Simulation summary

At the DFT-LDA level, SnI4 (tin(IV) iodide) [P-43m, #215] shows a volume of 40 Å³ per atom. In the lab, SnI4 (Pa-3) shows a volume of 46.07 Å³/atom (diffraction).
According to r2SCAN meta-GGA, SnHf2SiO8 [I-4m2, #119] has a unit cell dimension a of 6.679 angstrom, a unit-cell parameter c of 6.377 angstrom, a density of 7.377 g/cm3, a ⟨dNN⟩ of 1.834 angstrom, a shortest bond length from Sn to its first coordination sphere of 1.912 angstrom and a longest Sn–X distance (X = first-shell neighbor) of 1.912 angstrom.
At the MACE-MPA-0 (machine-learned potential) level, Nb2BAs [P63/mmc] shows a lowest q = 0 optical phonon frequency ν_opt (minus sign if imaginary) of 102.6 cm^-1.
According to PET-OMAD-S (machine-learned potential), MgCu2N2 [P-3m1] has a bulk elastic modulus of 151 GPa.
At the DFT (PBEsol) level, BeCe2As2Te [P-6m2] (at 6 GPa) shows a relative change in volume ΔV/V0 of -10.85 %.
According to PBE+D3(BJ), Ge3Si2C [Imm2, #44] (at p = 10 GPa) has a N(E) within ~0.2 eV of EF of 0.098 states/eV per atom.
At the MACE-MPA-0 (machine-learned potential) level, lithium nickel copper germanide (LiNi3Cu3Ge) [Amm2, #38] shows a G_Hill of 42.40 GPa, a VRH Young's modulus of 114.4 GPa, an isotropic Poisson ratio (VRH) of 0.349, a longitudinal sound speed in the polycrystalline material of 4.804 km/s, a polycrystalline transverse sound velocity of 2.314 km/s and a Debye temperature from elastic constants of 341.2 K.
At the MACE-MPA-0 (machine-learned potential) level, Cu4In3Sn intermetallic [Pmm2, #25] (-2.4% uniaxial strain parallel to [001]) shows a strain-induced change in total energy of 2.318 meV/atom and a σ_uniaxial (tensile > 0) of -1.708 GPa.
At the DFT (PBEsol) level, BaSrTi2O6 [Amm2] (-1.5% uniaxial strain along [001]) shows a calculated Eg^dir of 2.167 eV. Experimentally, BaSrTi2O6 (alloy, Pm-3m) has a smallest direct gap of 3.96 eV (film, optical transmittance).
At the DFT (PBEsol) level, Li3Ag3Sn2 [Pmm2] (+2% biaxial strain in the (001) plane) shows a longest Li–X distance (X = first-shell neighbor) of 3.058 angstrom and a lattice strain Δd/d0 of the (001) planes of -1.696 %.
According to PET-OMAD-S (machine-learned potential), HfTi3CN3 [R3m, #160] (+4.5% biaxial strain parallel to (0001), zero out-of-plane strain) has a strain-induced change in total energy of 67.46 meV/atom and an avg. in-plane stress (+ = tension) of 21.89 GPa.
According to DFT-LDA, hafnium molybdenum nitride (HfMoN2) [P-6m2, #187] (remark: doubtful) has a ⟨vF⟩ of 2.901 10⁵ m/s.
At the PET-MAD-S 1.6 (machine-learned potential) level, InGaAl2P4 [P3m1] shows a volume of 22 Å³ per atom.
According to DFT (PBEsol), TiCrCN [Pmmm, #47] (shear strain of +1.5% between the [010] and [001] directions) has a net magnetization of 0.0 μ_B/atom.
At the SevenNet-0 (machine-learned potential) level, LuGa2AlO6 [R3] shows a bulk elastic modulus of 181 GPa.
According to DFT (PBEsol), AgTaO3 [Pm-3m] (+4.5% biaxial strain in the (001) plane, other dimensions held) has a me* of 0.32 m0.
According to DFT (PBE), IrCoNiSi6 [Imm2] has a calculated band gap Eg of 0.0 eV.
According to MACE-MPA-0 (machine-learned potential), ThHg2 intermetallic [P6_3/mmc, #194] (-3.6% biaxial strain parallel to (10-10), zero out-of-plane strain) (remark: without LO-TO splitting) has a top zone-centre optical mode of 149 cm^-1.
At the r2SCAN meta-GGA level, La2In intermetallic [P6_3/mmc, #194] (under biaxial strain of +2% in the (0001) plane) shows a N(E) within ~0.2 eV of EF of 1.402 states/eV per atom, a strain-induced change in total energy of 7.414 meV/atom and an avg. in-plane stress (+ = tension) of 1.751 GPa.
According to DFT (PBEsol), TiO2-II [Pbcn] (+1.6% uniaxial strain along [001]) (remark: without LO-TO splitting) has a top zone-centre optical mode of 800 cm^-1. Experiment gives unstrained TiO2 (rutile, P42/mnm) a highest zone-centre phonon of 826 cm⁻¹ (B2g, highest Raman-active mode).
At the PBE+D3(BJ) level, LiNbNCl [P-6m2] (+0.8% biaxial strain in the (0001) plane) shows a unit cell dimension a of 3.082 angstrom, a unit-cell parameter c of 12.50 angstrom, a density of 4.820 g/cm3, a ⟨dNN⟩ of 2.245 angstrom, a shortest bond length from Cl to its first coordination sphere of 2.571 angstrom and a longest Cl–X distance (X = first-shell neighbor) of 2.571 angstrom.
According to DFT (PBEsol), AlInPSb [P-4m2, #115] (-1% uniaxial strain parallel to [100]) has a strain-induced change in total energy of 0.720 meV/atom and a σ_uniaxial (tensile > 0) of -0.845 GPa.
According to GW (G0W0 from PBE), WZ indium phosphide has a calculated band gap Eg of 1.4 eV. In the lab, InP (P63mc) shows a band gap of 1.42 eV (nanostructure, 300 K, photoluminescence).
According to PET-OMat-S (machine-learned potential), indium gallium antimonide (InGa2Sb3) [P3m1, #156] has a bulk elastic modulus of 39 GPa.